- chalcopyrite CdGeP$_2$ [I-42d, No. 122], +1.6% (110) biaxial strain: LDA calculated smallest direct gap 0.572 eV; vs lab value: unstrained CdGeP2 (I-42d): band gap = 1.8 eV
- CdSiSbAs [I212121]: PBEsol (remark: doubtful: the gap is so narrow that the bands may be crossed or inverted) calculated smallest direct gap 0.105 eV
- chalcopyrite CuInSe$_2$, sheared by +1.8% between the [001] and [100] axes: HSE06 calculated smallest direct gap 0.743 eV; vs lab value: unstrained CuInSe2 (I-42d): band gap = 1.05 eV (optical absorption)
- Cu$_4$Lu$_4$Se$_7$S [Imm2, No. 44]: HSE06 calculated smallest direct gap 2.438 eV
- Ga$_4$AlSb$_2$As$_3$ [Imm2, No. 44]: AK13 calculated smallest direct gap 1.016 eV
- In$_2$O$_3$ [C2/m, No. 12], at p = 15 GPa: B3PW91 calculated smallest direct gap 2.934 eV; vs lab value: In2O3 (cubic, Ia-3) at ambient pressure: band gap = 2.8 eV
- PNO$_2$F$_6$ [C2/m, No. 12]: HSE12 calculated smallest direct gap 6.356 eV
- Pb$_5$CdSe$_3$Te$_3$ [P3m1, No. 156], -4.5% (11-20) biaxial strain: HLE17 calculated smallest direct gap 0.957 eV
- Zn$_5$OTe$_4$ [I-4, No. 82]: HSE06 calculated smallest direct gap 1.512 eV, median of the optical transition energies 5.294 eV
- BaMgSn$_2$O$_6$ [R3, No. 146]: HSE06 calculated smallest direct gap 3.817 eV
- SrCaMg$_4$O$_6$ [C2/m, No. 12], +1% (001) biaxial strain: MS2 calculated smallest direct gap 3.620 eV
- CuAl$_5$Se$_8$ [F-43m, No. 216], constrained to the CuCr$_5$Se$_8$ lattice: M06-SX calculated smallest direct gap 2.172 eV
- Ag2Cu2AlInGa2Se4Te4 [C2], +2% biaxial strain in the (100) plane, other dimensions held: HSE06 calculated smallest direct gap 1.104 eV
- 21R-SiC, uniaxial strain ε = -3% along [1-100]: GFN1-xTB (tight binding) calculated smallest direct gap 2.913 eV; vs lab value: unstrained SiC (3C, F-43m): smallest direct gap = 6.0 eV (298 K)
- Sn$_2$Cd$_3$S$_3$Se$_2$ [R3m, No. 160]: HSE06 calculated smallest direct gap 1.356 eV
- C6H9N3Se2 [P21]: HSE06+D3(BJ) calculated smallest direct gap 1.849 eV, directional harmonic mean hole mass ⟨1/m$_h$*⟩⁻¹ 1.495 m_e
- Si$_2$CN$_4$ [Aea2, No. 41], +1% [010] uniaxial strain, lateral dimensions fixed: r2SCAN+rVV10 calculated smallest direct gap 4.901 eV
- Mg$_2$SnS$_4$ [Fd-3m, No. 227]: HSE06 calculated smallest direct gap 1.550 eV, directional harmonic mean hole mass ⟨1/m$_h$*⟩⁻¹ 0.441 m_e; vs lab value: Mg2SnS4 (orthorhombic, Pnma): band gap = 2.05 eV (approximate)
- K4Na2SbBi [P-6m2]: PBE0 calculated smallest direct gap 1.219 eV
- MgCu2SiS4 [I-42m]: HSE06 calculated smallest direct gap 3.000 eV, directional harmonic mean hole mass ⟨1/m$_h$*⟩⁻¹ 0.689 m_e; vs lab value: MgCu2SiS4 (Pmn21): band gap = 3.2 eV (powder, UV/Vis/NIR diffuse reflectance)
- CaPAsO$_6$ [P312, No. 149], constrained to the CaSbAsO$_6$ lattice: HSE06 calculated smallest direct gap 4.266 eV
- LaScO$_3$ [P2/c, No. 13]: PBEsol calculated smallest direct gap 3.553 eV; vs lab value: LaScO3 (Pnma): band gap = 6.0 eV (onset of optical conductivity)
- PbTi2GeO6 [Fm-3m], at 8 GPa: r2SCAN calculated smallest direct gap 2.140 eV
- Sn$_2$HfF$_8$ [C2/m, No. 12], -1.5% (001) biaxial strain: HSE06 calculated smallest direct gap 5.098 eV